Calculated properties

1. pyrochlore ytterbium titanate: BEEF-vdW m_spin(Yb) 0.74 μ_B [experiment: ordered moment 0.95 μB (for Yb, at 0.06 K, by neutron diffraction, on a powder)]
2. orthoferrite ytterbium ferrite in Pnma, #62: r2SCAN+D3 m_spin(Yb) 0.90 μ_B, m_spin(Fe) 3.75 μ_B
3. ytterbium phosphate (YbPO4) in I4_1/amd, #141: HSE06 m_spin(Yb) 0.99 μ_B
4. KYbSiS4 in P2_1, #4: AM05 m_spin(Yb) 0.55 μ_B
5. YbFe2O4 in R-3m, #166: B3LYP m_spin(Yb) 0.97 μ_B, m_spin(Fe) 3.67 μ_B, m_spin(O) 0.17 μ_B
6. YbAgGe in P-62m, #189: B3LYP m_spin(Yb) 0.00 μ_B [experiment: ordered moment 1.62 μB (for Yb, neutron diffraction)]
7. Yb-211 (BaYb2CuO5): PBE m_spin(Yb) 0.70 μ_B, m_spin(Cu) 0.29 μ_B
8. Sr2YbNbO6 in P21/c: r2SCAN+rVV10 m_spin(Yb) 0.94 μ_B
9. Yb2CdS4 thiospinel: PBE+D3 m_spin(Yb) 0.48 μ_B
10. monoclinic potassium ytterbium tungstate: RPBE m_spin(Yb) 0.80 μ_B
11. NaYbS2 in R-3m, #166: HSE06+D3 m_spin(Yb) 0.97 μ_B
12. zircon-type ytterbium orthovanadate: PBEsol m_spin(Yb) 0.83 μ_B